With r²SCAN, we obtain for a 2D sheet of Sn3ZnO4 [Pmm2] (N = 2 layers) a mh* (harmonic average over directions) of 0.662 m0.

With PBE+D3(BJ), we obtain for a 2D sheet of tetradymite-type Sb2SeTe2 (1L) a mean nearest-neighbour distance of 2.981 Å, a z_max − z_min of the atomic positions of 7.081 Å and a lattice parameter a of 4.166 Å.

With SCAN, we obtain for CsLiBr2 [P4/nmm] a computed band gap of 4.8 eV.

Calculations on C substituting for N (site 1 of 6) in InGa5N6 [P3m1] (1 in 18) with PBE yield a lattice parameter a of 3.276 Å, a cell parameter along the c axis of 16.17 Å, an average distance from the dopant site to its 4 nearest neighbors of 1.989 Å and a change in average atomic volume of 0.620 %.

With PBEsol, we obtain for a PdNiSi4(11-20) slab [R-3m] (slab thickness = 3.9 Å) a work function φ of 4.5 eV.

Calculations on a substitutional lutetium impurity at the lanthanum site (LuLa) (4-fold site) in La3Si2 [P4/mbm] (1 out of 18) with PET-OMAD-S (machine-learned potential) yield a substitutional energy of -0.1 eV.

With PET-MAD-S 1.6 (machine-learned potential), we obtain for an AuAg3(0001) slab [P63/mmc] (slab thickness = 9.4 Å) a surface formation energy of 0.9 J/m².

When WS2 (R3m) is measured, the ionisation energy is 5.74 eV (film, 1 layer). Calculations on a 2D sheet of WS2 [P63/mmc] (N = 3 layers) with HSE06@PBE yield an ionization energy of 5.3 eV.

In experiments on MgF2 (sellaite, P42/mnm), the density is 3.18 g/cm³. Calculations on fluorite-type MgF2 with PBE yield a lattice parameter a of 4.995 Å, a ρ_calc of 3.320 g/cm³, a mean nearest-neighbour distance of 2.163 Å and an average distance between Mg and its 8 nearest neighbours of 2.163 Å.

With LDA, we obtain for a substitutional calcium impurity at the yttrium site (CaY) in M-YTaO4 [C2/c] (1 out of 4) (remark: doubtful) a total magnetization of the cell of 0.333 μB and a highest spin moment of any atom of 0.035 μB.

Calculations on a neutral Cd vacancy in zinc-blende CdSe [F-43m] (32-atom cell, Se-rich) with PBE+D4 (remark: doubtful: it includes the strain energy of another functional's geometry) yield a defect formation energy of 2.2 eV.

With PBEsol, we obtain for a neutral vacancy on the oxygen sublattice (VO) (next to 1 Nb, 1 Ti and 1 W) in NbWTi2O8 [Cmmm] (simulation box of 24 atoms) a DOS within ~0.4 eV of EF of 0.409 states/eV per atom.

With PBEsol, we obtain for Cu substituting for Mg in MgCdSSe [P3m1] (1 in 9) a total magnetization of the cell of 0.998 μB and a highest spin moment of any atom of 0.308 μB.

Calculations on a TiTaSi2(010) slab [Immm] (slab thickness = 6.8 Å) with MACE-MPA-0 (machine-learned potential) yield a surface formation energy of 1.3 J/m².

With PBEsol, we obtain for HfTaNb2C4 [Cmmm] a DOS within ~0.4 eV of EF of 0.318 states/eV per atom.

With PBEsol, we obtain for MoAsP [Cm] an average distance between P and its 6 nearest neighbours of 2.569 Å and an average distance between As and its 6 nearest neighbours of 2.600 Å.

With LDA, we obtain for a VNbO4(100) slab [P-421m] (slab thickness = 4.7 Å) a net spin moment of 0.3 Bohr magnetons per atom.

Calculations on Ga substituting for Ge (site 2 of 2) in PtPdGeSi [Pm] (25% Ga) with r²SCAN yield a lattice parameter a of 5.654 Å, a cell parameter along the b axis of 3.573 Å, a cell parameter along the c axis of 6.158 Å, an average distance from the dopant site to its 8 nearest neighbors of 2.674 Å and a change in average atomic volume of -0.659 %.

With LDA, we obtain for a substitutional aluminum impurity at the zinc site (AlZn) (site 2 of 4) in Mg2Zn4S3Se3 [P3m1] (1 out of 12) (remark: doubtful: it includes the strain energy of another functional's geometry) a substitutional energy of 0.8 eV.

In experiments on MgO (Fm-3m), the ionisation energy is 6.7 eV (MIES). Calculations on a B4 MgO(11-20) slab (slab thickness = 8.3 Å) with r²SCAN yield an ionization energy of 5.8 eV.

With r²SCAN, we obtain for a marcasite-type CuSe2(100) slab (slab thickness = 12.7 Å) (remark: doubtful: it includes the strain energy of another functional's geometry) a surface formation energy of 0.5 J/m².

With PBEsol, we obtain for the (100) surface of AlGaN2 [P-4m2] (11.0 Å film) a computed minimum direct band gap of 2.233 eV.

Measurements on the (110) surface of GaP (F-43m) find a surface energy of 1.9 J/m² (zinc-blende, (110) face). Calculations on a zinc-blende GaP(110) slab [F-43m] (slab thickness = 11.6 Å) with rSCAN (remark: doubtful: it includes the strain energy of another functional's geometry) yield a surface formation energy of 0.9 J/m².

Calculations on a substitutional cadmium impurity at the indium site (CdIn) (site 2 of 3) in In3GaP2As2 [P1] (1 out of 12) with LDA (remark: doubtful: it includes the strain energy of another functional's geometry) yield a substitutional energy of 0.8 eV.

In the lab, ZnSiP2 (chalcopyrite, I-42d) shows a density of 3.35 g/cm³ (pycnometric). With PBEsol, we obtain for ZnSiP2 [R3m] a lattice parameter a of 3.770 Å, a cell parameter along the c axis of 18.38 Å, a ρ_calc of 3.422 g/cm³, a mean nearest-neighbour distance of 2.244 Å and a shortest interatomic distance d_min of 2.173 Å.

Calculations on PbMg2S3O12 [P63/m] with SevenNet-l3i5 (machine-learned potential) yield an E_f of -1.8 eV/atom.

With PET-OMAD-S (machine-learned potential), we obtain for InGa2AlAs3N [Cm] an average volume per atom of 21 A^3/atom.

With AM05, we obtain for Ca substituting for Sr in Sr2TiNbO6 [I4/m] (1 in 6) (remark: doubtful: it includes the strain energy of another functional's geometry) a substitutional energy of 0.5 eV.

With PBEsol, we obtain for a Ga2Al2GeO8(001) slab [C2/m] (slab thickness = 7.6 Å) an ionization energy of 6.8 eV.

Calculations on a 2D sheet of PbZnO2 [P4mm] (N = 2 layers) with r2SCAN+rVV10 yield a conduction-band effective mass of 0.39 m0.

Experimentally, BiTeCl (P63mc) has a work function of 4.5 eV ((001) face, 300 K, secondary photoelectron cutoff). Calculations on a 2D sheet of BiTeCl [P63mc] (N = 4 layers) with r²SCAN (remark: doubtful) yield a work function φ of 3.9 eV.

With PBE, we obtain for a Zr3Te2S(10-10) slab [R32] (slab thickness = 5.5 Å) a surface formation energy of 0.9 J/m².